First-principles data

Task: estimate the HSE06+D3 result for CuMgAuSiTe₄ (space group I-4, No. 82).
Answer: theoretical min. direct gap 1.43 eV, theoretical density 6.17 g/cc and energy relative to competing phases 58 meV atom⁻¹

Task: estimate the HSE06 result for ErZn₃P₃ (space group P6₃/mmc, No. 194) (remark: 4f levels left out).
Answer: theoretical min. direct gap 2.02 eV and theoretical Eg (with SOC) 0.81 eV

Task: estimate the HSE06 result for RuIn₃ (space group P4₂/mnm, No. 136).
Answer: theoretical min. direct gap 1.08 eV and theoretical Eg (with SOC) 0.56 eV

Q: What does HSE06 give for CdGaSbS (space group R3m, No. 160)?
A: The theoretical min. direct gap is 0.91 eV.

Task: estimate the HSE06 result for RuSb₃O₇ (space group C2, No. 5).
Answer: theoretical min. direct gap 1.01 eV

Task: estimate the HSE06 result for CaZrN2 (space group R-3m).
Answer: theoretical min. direct gap 2.13 eV and theoretical Eg (with SOC) 1.38 eV

Task: estimate the HSE06 result for Sr6CaSn(BO3)6 (space group R-3).
Answer: theoretical min. direct gap 5.95 eV, theoretical density 4.23 g/cc and energy relative to competing phases -2 meV atom⁻¹

Task: estimate the HSE06 result for inverse spinel magnesium orthostannate (space group Imma, No. 74).
Answer: theoretical min. direct gap 4.53 eV, theoretical Eg (with SOC) 4.53 eV, theoretical density 4.77 g/cc and energy relative to competing phases 10 meV atom⁻¹
Experiment gives Mg2SnO4 (Fd-3m) a density of 4.74 g/cm³.

Task: estimate the PBE0 result for Y₂O₂(O₂) (space group C2/m, No. 12).
Answer: theoretical min. direct gap 6.63 eV, theoretical density 5.22 g/cc and energy relative to competing phases 25 meV atom⁻¹

Task: estimate the r²SCAN0 result for lithia (Li₂O) (space group Fm-3m, No. 225).
Answer: theoretical min. direct gap 8.54 eV, theoretical density 2.12 g/cc and energy relative to competing phases -758 meV atom⁻¹
Experiment gives it a density of 2 g/cm³ (293 K).

Q: What does r²SCAN give for BiGaTeO₆ (space group P-31c, No. 163)?
A: The theoretical min. direct gap is 3.17 eV.
Measurements on BiGaTeO6 (P312) find a band gap of 3.49 eV (298 K, UV-vis diffuse reflectance).

Q: What does r²SCANh give for Ga₄SnO₈ (space group C2/m, No. 12)?
A: The theoretical min. direct gap is 3.94 eV, the theoretical Eg (with SOC) is 3.91 eV, the theoretical density is 5.87 g/cc and the energy relative to competing phases is 10 meV atom⁻¹.

Task: estimate the HSE06 result for YSb₃Te₆ (space group R3m, No. 160).
Answer: theoretical min. direct gap 0.69 eV

Task: estimate the PBEsol result for ZnAlPS (space group R3m, No. 160).
Answer: theoretical min. direct gap 1.97 eV

Q: What does HSE06 give for ZnSnSbP (space group Cc, No. 9)?
A: The theoretical min. direct gap is 0.78 eV.

Task: estimate the HSE06 result for SrCaGa₄O₈ (space group Imm2, No. 44).
Answer: theoretical min. direct gap 4.76 eV